crystal; symmetry; system; functional; remark; V/N [Å3/atom]; measured
hexagonal LiCuSi; No. 189; -; DFT (PBEsol); -; 13.7; -
Pt3PdSi2; Amm2; +1% biaxial strain in the (010) plane; MACE-MPA-0 (machine-learned potential); -; 14.9; -
orthorhombic Sc₃CoB₂C₂; No. 44; (010) plane strained biaxially by -1%; DFT (PBEsol); -; 11.5; -
fluorite-type germania; -; -; r2SCAN meta-GGA; -; 9.0; GeO2 (P42/mnm): volume = 9.21 Å³/atom (diffraction)
tetragonal ordered PbZr₀.₅Ti₀.₅O₃; No. 87; -; MACE-MPA-0 (machine-learned potential); -; 13.6; -
cubic ScGe₂TaO₆; No. 225; at 16 gigapascals; PW91; -; 12.0; -
MnFeNi2; Imm2; +1.5% biaxial strain in the (001) plane; MEAM (force field); -; 11.7; -
monoclinic In₁₀GaGe; No. 5; -; AM05; -; 24.9; -
rhombohedral PdNiSi₄; No. 166; -; PET-OMat-S (machine-learned potential); doubtful: it relaxed to a cell whose proportions differ from the given one's by over 8%; 14.8; -
Sr2TiSnO6; Fm-3m; -2% biaxial strain in the (001) plane; PET-MAD-S 1.6 (machine-learned potential); -; 12.3; -
titanium dioxide-II; No. 60; -; rigid-ion Morse (force field); -; 10.4; TiO2 (P42/mnm): volume = 10.39 Å³/atom (300 K, diffraction)
LaBiAl2O6; P-3m1; -; DFT (PBEsol); -; 13.1; -
hexagonal Ta₂NbV₃N₆; No. 174; (0001) plane strained biaxially by +1%; r2SCAN meta-GGA; -; 10.7; -
rhombohedral InGaNAs; No. 160; -; DFT (PBE); -; 19.7; -
trigonal ZrSnS₃Se; No. 156; -; PBE+D3(BJ); -; 22.7; -
wurtzite gallium arsenide; -; -; GFN1-xTB (tight binding); -; 24.1; GaAs (F-43m): volume = 22.59 Å³/atom (diffraction)
trigonal GaAlNP; No. 156; +3% [0001] uniaxial strain; DFT-LDA; -; 15.0; -
cubic barium peroxide; No. 225; -; DFT (PBE); -; 20.0; BaO2 (I4/mmm): volume = 16.52 Å³/atom (diffraction)
Cd4Sb2O; I4/mmm; -; RPBE; -; 23.8; -
tetragonal ordered Mg₀.₂₅Zn₀.₇₅O; No. 123; -; DFT (PBEsol); -; 9.6; -
lonsdaleite (C); P63/mmc; +1% biaxial strain in the (0001) plane; rSCAN; -; 5.7; unstrained C (P63/mmc): volume = 5.66 Å³/atom (diffraction)
tetragonal Mn₂Co₃Ni₃; No. 115; -; MEAM (force field); -; 11.3; -
tetragonal Ag₃Al₃N₂F₆; No. 115; at 8 gigapascals; DFT (PBE); -; 11.3; -
M'-lutetium tantalate; -; +1.5% [010] uniaxial strain; r2SCAN meta-GGA; -; 12.1; unstrained LuTaO4 (P2/c): volume = 11.92 Å³/atom (diffraction)